Computed values

According to r²SCAN with independent particles and r²SCAN's gap, gallium nitride (GaN) (on the r2SCAN structure) has an electronic dielectric constant of 5.37. Experimentally, it has an electronic permittivity of 5.2 (wurtzite, averaged over three Cartesian directions).
At the HSE06 level, brucite magnesium hydroxide [P$\bar{3}$m1] shows an electronic dielectric constant of 2.41. In experiments on Mg(OH)2 (P-3m1), the electronic permittivity is 2.5 (brucite, single crystal, along c, square of measured refractive index).
According to PBE+D3, NdAlO3 [R-3c] has an electronic dielectric constant of 4.56.
At the PBE+D3 level, orthorhombic indium(I) bromide (InBr) [Cmcm] shows an electronic dielectric constant of 7.86. Experimentally, InBr (Cmcm) has an electronic permittivity of 6.5.
According to LDA, aluminum nitride (AlN) has an electronic dielectric constant of 4.47. In experiments on it, the electronic permittivity is 4.6.
At the HSE06+D3 level, monoclinic Ca$_{2}$Mg$_{5}$Si$_{8}$O$_{22}$(OH)$_{2}$ [C2/m] shows an electronic dielectric constant of 2.59.
At the PBEsol level, CdCl2-type nickel chloride [R$\bar{3}$m] (on the r2SCAN+U+rVV10 structure) (remark: on the structure from r²SCAN+U+rVV10) shows an electronic dielectric constant of 5.65.
According to r²SCAN+U with independent particles and r²SCAN+U's gap, orthorhombic terbium manganite (on the r2SCAN+U structure) has an electronic dielectric constant of 6.08. In the lab, it shows an electronic permittivity of 5.07 (orthorhombic distorted perovskite, single crystal, along a, infrared reflectivity).
According to r²SCAN+D3, rhombohedral BiSbTeSe$_{2}$ [R3m] has an electronic dielectric constant of 21.0. Measurements on BiSbTeSe2 (alloy, R-3m) find an electronic permittivity of 35 (in the basal plane, infrared reflectance and interference fringes).
According to r²SCANh, Bi2Mo2O9 [P21/c] has an electronic dielectric constant of 4.68.
At the r²SCAN+D3 level, β-lead fluoride shows an electronic dielectric constant of 3.19. Experiment gives it an electronic permittivity of 2.9 (fluorite, approximate value).
According to PBEsol+U, perovskite potassium cobalt fluoride (on the r2SCAN+D3 structure) (remark: on the structure from r²SCAN+D3) has an electronic dielectric constant of 2.57. As measured, it has an electronic permittivity of 2.18 (infrared reflectivity fit).
At the PBE0 level, 1:2 ordered perovskite barium magnesium tantalate shows an electronic dielectric constant of 4.04.
According to r²SCAN+U with independent particles and G0W0's gap, rock-salt cobalt(II) oxide (on the r2SCAN+U structure) has an electronic dielectric constant of 5.40. When it is measured, the electronic permittivity is 5.3 (experimental column of Table I).
At the RPBE level, double perovskite lanthanum magnesium titanate shows an electronic dielectric constant of 5.14.
According to HSE06, chalcopyrite copper gallium sulfide (on the r2SCAN structure) (remark: on the structure from r²SCAN) has an electronic dielectric constant of 6.47. As measured, it has an electronic permittivity of 6.15 (chalcopyrite).